Calculated properties

* Mg3Ag2P2S (space group P4/mmm): LAK average DOS within approximately ±0.2 eV of the Fermi level 0.328 states/eV per atom
* Zr4NiSi4 (space group C2/m): HSE06 average DOS within approximately ±0.2 eV of the Fermi level 0.414 states/eV per atom
* LuInAl2O6 (space group P4/mmm), on the lattice of LuBiAl2O6: rev-vdW-DF2 average DOS within approximately ±0.2 eV of the Fermi level 0.127 states/eV per atom
* RuCoCuAl (space group P4mm), +2.25% shear strain between [001] and [110]: PBEsol+SOC average DOS within approximately ±0.2 eV of the Fermi level 1.177 states/eV per atom, largest local spin magnetic moment μ_spin 1.020 Bohr magnetons, magnitude of the largest atomic orbital magnetic moment 0.066 Bohr magnetons
* Mg4Sc5Ni (space group P4/mmm): OFR2 average DOS within approximately ±0.2 eV of the Fermi level 0.939 states/eV per atom
* ScTe (space group P63/mmc), -0.75% equibiaxial strain in (10-10): HSE06 average DOS within approximately ±0.2 eV of the Fermi level 0.414 states/eV per atom, strain energy Es 0.832 meV/atom, half-trace of the in-plane stress tensor (compression negative) -0.731 GPa
* Bi5As4Se (space group Immm), lattice fixed to that of Bi5As4Te: PBEsol average DOS within approximately ±0.2 eV of the Fermi level 0.372 states/eV per atom
* Mg3Y3RhAgZn (space group P-6): HSE06 (remark: doubtful) average DOS within approximately ±0.2 eV of the Fermi level 0.603 states/eV per atom
* DyCuNiGe2 (space group I-4m2): PBEsol average DOS within approximately ±0.2 eV of the Fermi level 1.863 states/eV per atom, spin polarisation in the vicinity of the Fermi level -76.37 %, largest local spin magnetic moment μ_spin 4.644 Bohr magnetons
* Sr2PtIn3Ga4 (space group P-4m2): PBEsol (remark: doubtful) average DOS within approximately ±0.2 eV of the Fermi level 0.340 states/eV per atom
* MgIrSn2 (space group Cmcm), uniaxially strained by +3% along [001], zero transverse strain: r2SCAN average DOS within approximately ±0.2 eV of the Fermi level 0.268 states/eV per atom, strain energy Es 9.459 meV/atom, axial stress under uniaxial loading (tensile positive) 4.942 GPa
* HfTiCl6 (space group Fm-3m): WC average DOS within approximately ±0.2 eV of the Fermi level 0.590 states/eV per atom, spin polarisation in the vicinity of the Fermi level 96.37 %, largest local spin magnetic moment μ_spin 1.313 Bohr magnetons
* CoNiCu4Al4 (space group Cm), at 3 gigapascals: PBEsol average DOS within approximately ±0.2 eV of the Fermi level 0.532 states/eV per atom
* UIrAl (space group P-62m): optPBE-vdW average DOS within approximately ±0.2 eV of the Fermi level 1.509 states/eV per atom, spin polarisation in the vicinity of the Fermi level 48.36 %, largest local spin magnetic moment μ_spin 1.647 Bohr magnetons [experiment: ordered moment 0.93 μB (for U, neutron diffraction)]
* CaVCrB6 (space group Imm2): HSE06 average DOS within approximately ±0.2 eV of the Fermi level 0.288 states/eV per atom
* Zr4ZnC2Bi (space group P-6m2), +2% biaxial strain in the (10-10) plane, other dimensions held: PBEsol average DOS within approximately ±0.2 eV of the Fermi level 0.599 states/eV per atom, strain energy Es 10.24 meV/atom, half-trace of the in-plane stress tensor (compression negative) 4.957 GPa